Simulation summary

PBE+D3(BJ) predicts that TiMoS4 in Pm, monoclinic has a calculated density of 4.346 g/cm³, an average distance from each atom to its closest neighbor of 2.398 angstrom, a length of lattice vector a of 5.633 angstrom, a lattice parameter b of 3.200 angstrom, a lattice parameter c of 6.056 angstrom and a conventional unit-cell parameter β of 107.8 °. PBE predicts that TaCoGe2Si2 in R3m has a calculated density of 7.739 g/cm³, an average distance from each atom to its closest neighbor of 2.390 angstrom, a length of lattice vector a of 3.722 angstrom, a lattice parameter c of 23.68 angstrom and an average of the 8 shortest interatomic distances from the Ta site of 2.740 angstrom. PBEsol predicts that Sc3Ga2N5 in I4/mmm, tetragonal has a calculated density of 5.386 g/cm³, an average distance from each atom to its closest neighbor of 2.165 angstrom, a length of lattice vector a of 3.111 angstrom, a lattice parameter c of 21.93 angstrom and an average of the 6 shortest interatomic distances from the Ga site of 2.192 angstrom. PBEsol gives AgAuO in Cmme, orthorhombic a calculated density of 10.39 g/cm³, an average distance from each atom to its closest neighbor of 2.034 angstrom, a length of lattice vector a of 6.367 angstrom, a lattice parameter b of 7.595 angstrom, a lattice parameter c of 4.241 angstrom and an average of the 2 shortest interatomic distances from the Au site of 1.999 angstrom. r2SCAN predicts that NaLaTi2O6 in P4/mmm, tetragonal has a calculated density of 5.019 g/cm³, an average distance from each atom to its closest neighbor of 2.084 angstrom, a length of lattice vector a of 3.866 angstrom, a lattice parameter c of 7.827 angstrom and an average of the 6 shortest interatomic distances from the Ti site of 1.948 angstrom. r2SCAN predicts that PbTi2SnO6 in P4/mmm, tetragonal has a calculated density of 7.082 g/cm³, an average distance from each atom to its closest neighbor of 2.125 angstrom, a length of lattice vector a of 3.930 angstrom, a lattice parameter c of 7.859 angstrom and an average of the 12 shortest interatomic distances from the Pb site of 2.787 angstrom. PBE predicts that PbSO4 in Pmn2_1, orthorhombic has a calculated density of 5.307 g/cm³, an average distance from each atom to its closest neighbor of 1.664 angstrom, a length of lattice vector a of 7.436 angstrom, a lattice parameter b of 5.049 angstrom, a lattice parameter c of 5.054 angstrom and an average of the 6 shortest interatomic distances from the Pb site of 2.647 angstrom. In experiments on PbSO4 (anglesite, Pnma), the density is 6.2 g/cm³. PBE+D3(BJ) predicts that WTaS2Se2 in P-3m1 has a calculated density of 8.390 g/cm³, an average distance from each atom to its closest neighbor of 2.480 angstrom, a length of lattice vector a of 3.290 angstrom, a lattice parameter c of 24.77 angstrom and an average of the 6 shortest interatomic distances from the Ta site of 2.515 angstrom. PBEsol predicts that PdRhCo4Pt2 in P2/m, monoclinic has a calculated density of 13.57 g/cm³, an average distance from each atom to its closest neighbor of 2.593 angstrom, a length of lattice vector a of 4.583 angstrom, a lattice parameter b of 2.643 angstrom, a lattice parameter c of 8.575 angstrom and a conventional unit-cell parameter β of 100.2 °. LDA predicts that HfTiO4 in Pc, monoclinic has a calculated density of 7.686 g/cm³, an average distance from each atom to its closest neighbor of 1.898 angstrom, a length of lattice vector a of 4.894 angstrom, a lattice parameter b of 4.909 angstrom, a lattice parameter c of 5.259 angstrom and a conventional unit-cell parameter β of 96.78 °. Experimentally, HfTiO4 (Pbcn) has a density of 7.21 g/cm³. PBE gives ScSn2NbO6 in Amm2 a calculated density of 5.427 g/cm³, an average distance from each atom to its closest neighbor of 2.000 angstrom, a length of lattice vector a of 8.004 angstrom, a lattice parameter b of 5.929 angstrom, a lattice parameter c of 6.077 angstrom and an average of the 3 shortest interatomic distances from the Sn site of 2.282 angstrom. PBE predicts that cubic perovskite SrSnO3 has a calculated density of 6.091 g/cm³, an average distance from each atom to its closest neighbor of 2.224 angstrom, a length of lattice vector a of 4.108 angstrom and an average of the 6 shortest interatomic distances from the Sn site of 2.054 angstrom. Experimentally, SrSnO3 (orthorhombic, Pnma) has a density of 6.56 g/cm³ (powder, X-ray density). PBEsol gives LuRbTe2 in I4/mcm, tetragonal a calculated density of 5.795 g/cm³, an average distance from each atom to its closest neighbor of 3.116 angstrom, a length of lattice vector a of 8.792 angstrom, a lattice parameter c of 7.646 angstrom and an average of the 14 shortest interatomic distances from the Rb site of 3.954 angstrom. PBE gives zinc-blende CdTe in F-43m, cubic a calculated density of 5.495 g/cm³, an average distance from each atom to its closest neighbor of 2.867 angstrom, a length of lattice vector a of 6.620 angstrom and an average of the 4 shortest interatomic distances from the Te site of 2.867 angstrom. In the lab, it shows a density of 5.86 g/cm³ (cubic) and a = 6.482 Å (zincblende, 298 K). PBE predicts that C15 ZrZn2 in Fd-3m, cubic has a calculated density of 7.291 g/cm³, an average distance from each atom to its closest neighbor of 2.765 angstrom, a length of lattice vector a of 7.395 angstrom and an average of the 16 shortest interatomic distances from the Zr site of 3.100 angstrom. Experiment gives ZrZn2 (Fd-3m) a density of 7.16 g/cm³ (cubic) and a = 7.396 Å (MgCu2 (C15) type, at 35 at.% Zr). PBE+D3(BJ) predicts that TaSnSe4 in P-3m1 has a calculated density of 7.508 g/cm³, an average distance from each atom to its closest neighbor of 2.675 angstrom, a length of lattice vector a of 3.586 angstrom, a lattice parameter c of 24.46 angstrom and an average of the 6 shortest interatomic distances from the Sn site of 2.727 angstrom. PBEsol predicts that Na3As in P63/mmc has a calculated density of 2.411 g/cm³, an average distance from each atom to its closest neighbor of 2.941 angstrom, a length of lattice vector a of 5.046 angstrom, a lattice parameter c of 8.991 angstrom and a mean radius of the first coordination shell around the sodium site of 3.209 angstrom. As measured, Na3As (P63/mmc) has a density of 2.36 g/cm³ and a = 5.088, c = 8.982 Å (Na3As type). r2SCAN predicts that InTlTeSe in Ima2, orthorhombic has a calculated density of 6.903 g/cm³, an average distance from each atom to its closest neighbor of 2.905 angstrom, a length of lattice vector a of 7.070 angstrom, a lattice parameter b of 8.472 angstrom, a lattice parameter c of 8.446 angstrom and an average of the 4 shortest interatomic distances from the Tl site of 3.550 angstrom. PBEsol gives AuZnAl in F-43m, cubic a calculated density of 8.936 g/cm³, an average distance from each atom to its closest neighbor of 2.594 angstrom, a length of lattice vector a of 5.991 angstrom and an average of the 8 shortest interatomic distances from the Au site of 2.594 angstrom. PBE predicts that TaNbSe5 in Pmn2_1, orthorhombic has a calculated density of 4.280 g/cm³, an average distance from each atom to its closest neighbor of 2.397 angstrom, a length of lattice vector a of 4.783 angstrom, a lattice parameter b of 7.077 angstrom, a lattice parameter c of 15.33 angstrom and a mean radius of the first coordination shell around the selenium site of 2.656 angstrom. PBEsol gives In4GaAs5 in R3m, rhombohedral a calculated density of 5.537 g/cm³, an average distance from each atom to its closest neighbor of 2.578 angstrom, a length of lattice vector a of 4.247 angstrom, a lattice parameter c of 52.06 angstrom and an average of the 4 shortest interatomic distances from the As site of 2.602 angstrom. rev-vdW-DF2 gives orthorhombic GeS in Pnma, orthorhombic a calculated density of 4.157 g/cm³, an average distance from each atom to its closest neighbor of 2.458 angstrom, a length of lattice vector a of 10.60 angstrom, a lattice parameter b of 3.688 angstrom, a lattice parameter c of 4.280 angstrom and an average of the 3 shortest interatomic distances from the Ge site of 2.464 angstrom. In the lab, it shows a density of 4.24 g/cm³ (orthorhombic) and a = 10.481, b = 3.646, c = 4.299 Å (diffraction, on the paper's own axes). PBEsol predicts that LuSe in P63mc has a calculated density of 7.517 g/cm³, an average distance from each atom to its closest neighbor of 2.678 angstrom, a length of lattice vector a of 3.966 angstrom, a lattice parameter c of 8.234 angstrom and a smallest separation between any lutetium atom and another atom of 2.678 angstrom. PBEsol predicts that PdS in P4_2/mmc, tetragonal has a calculated density of 6.256 g/cm³, an average distance from each atom to its closest neighbor of 2.310 angstrom, a length of lattice vector a of 3.474 angstrom, a lattice parameter c of 6.092 angstrom and an average of the 4 shortest interatomic distances from the Pd site of 2.310 angstrom. In the lab, PdS (tetragonal, P42/m) shows a density of 6.6 g/cm³ (298.15 K).